Computed values

BIn₃N₂P₂ (P4̄m2, No. 115) | PET-OMAD-S (machine-learned potential) (remark: without LO-TO splitting) | highest phonon wavenumber at q = 0 (without LO–TO splitting): 641 cm^-1
HLiTe (Ama2, No. 40) | PBE0 (remark: without LO-TO splitting) | highest phonon wavenumber at q = 0 (without LO–TO splitting): 2111 cm^-1
SrMoF6 (I4/m), -2% uniaxial strain along [110] | r²SCAN (remark: doubtful: the cells may differ in a second way, such as a distortion that only some of them made, so their differences needn't come from the stated change; without LO-TO splitting) | highest phonon wavenumber at q = 0 (without LO–TO splitting): 641 cm^-1
CsCl-type LaZn (Pm-3m) | HSE (remark: without LO-TO splitting) | highest phonon wavenumber at q = 0 (without LO–TO splitting): 115 cm^-1
AuTi₂V (P4₂/mmc, No. 131) | HISS (remark: without LO-TO splitting) | highest phonon wavenumber at q = 0 (without LO–TO splitting): 375 cm^-1
As₃SSc₄ (Cmmm, No. 65), -1% biaxial strain in the (001) plane | r²SCAN (remark: without LO-TO splitting) | highest phonon wavenumber at q = 0 (without LO–TO splitting): 294 cm^-1
F₆LiRu (P312, No. 149), +2.4% biaxial strain in the (0001) plane | SevenNet-l3i5+D3(BJ) (machine-learned potential) (remark: without LO-TO splitting) | highest phonon wavenumber at q = 0 (without LO–TO splitting): 616 cm^-1
O₂Sr (Immm, No. 71), at 7.5 GPa | GGA-PBEsol (remark: without LO-TO splitting) | highest phonon wavenumber at q = 0 (without LO–TO splitting): 923 cm^-1; vs measured: O2Sr (I4/mmm) at ambient pressure: highest zone-centre phonon 865 cm⁻¹ (powder, Raman)
CdIn₂Ti₂Zr (I4/mmm, No. 139) | HSE (remark: without LO-TO splitting) | highest phonon wavenumber at q = 0 (without LO–TO splitting): 248 cm^-1
rock-salt CaO (Fm3̄m, No. 225), +5.4% shear strain between [110] and [001] | r2SCAN+D4 (remark: without LO-TO splitting) | highest phonon wavenumber at q = 0 (without LO–TO splitting): 289 cm^-1; vs measured: unstrained CaO (Fm-3m): highest zone-centre phonon 311 cm⁻¹
InGaNAs (Pmc21) | GGA-PBEsol (remark: without LO-TO splitting) | highest phonon wavenumber at q = 0 (without LO–TO splitting): 571 cm^-1
wurtzite MgTe (P63mc), +3% shear strain between [11-20] and [0001] | r²SCAN (remark: without LO-TO splitting) | highest phonon wavenumber at q = 0 (without LO–TO splitting): 266 cm^-1